At the PBE0@PBE level, BN [P-6m2] (+3% biaxial strain in the (0001) plane) shows a calculated smallest direct gap of 6.275 eV. In the lab, BN (hexagonal (layered), P63/mmc) shows a smallest direct gap of 6.42 eV (film, 300 K, photocurrent excitation spectroscopy).